Computed values

crystal	symmetry	system	functional	remark	ionization potential [eV]	experiment
Cu2InAlO4	C2/m	(010) surface, 4.6 Å film	vdW-DF-C09	-	4.92	-
Ga2AsSb	R3m	(11-20) surface, 8.3 Å film	DFT-PBEsol	-	4.74	-
orthorhombic GeS	-	isolated sheet, 2 layers	HSE06@PBE	-	5.27	GeS (orthorhombic (GeS-type, Pnma)): ionisation energy = 5.7 eV (photoemission)
(001)-oriented monoclinic ZrO2 surface	P21/c	5.2 Å film	DFT-PBE	-	7.08	-
SnSiO4	Cmmm	(010) surface, 6.4 Å film	DFT-PBEsol	-	7.59	-
(001)-oriented Ge1 O4 Sn1 surface	I41/a	8.0 Å film	HSE06@PBE	-	9.21	-
(10-10)-oriented wurtzite InSb surface	-	11.8 Å film	DFT (LDA)	-	4.70	InSb (F-43m): ionisation energy = 4.8 eV (sum of gap and electron affinity)
(11-20)-oriented wurtzite GaAs surface	P63mc	8.0 Å film	WC	-	5.17	GaAs (F-43m): ionisation energy = 5.5 eV (sum of gap and electron affinity)
(110)-oriented c-BN surface	-	3.8 Å film	HSEsol	-	7.16	-
(11-20)-oriented O2 Pb1 Sn1 surface	R3m	5.7 Å film	DFT (LDA)	-	4.65	-
wurtzite MgS	P63mc	(10-10) surface, 10.5 Å film	LAK	-	6.57	-
In2AsP	P3m1	(11-20) surface, 4.2 Å film	BLYP	-	5.17	-
Bi2 Te3	-	isolated sheet	DFT-PBE	-	5.32	-
O4 Pb3 Sn1	I4mm	isolated sheet, 1 layer	r²SCAN+rVV10	doubtful	5.28	-
Mo1 Se1 Te1	P-3m1	isolated sheet, 1 layer	DFT (LDA)	doubtful	5.04	-
(010)-oriented α-ScHO2 surface	-	4.9 Å film	DFT (LDA)	-	5.59	-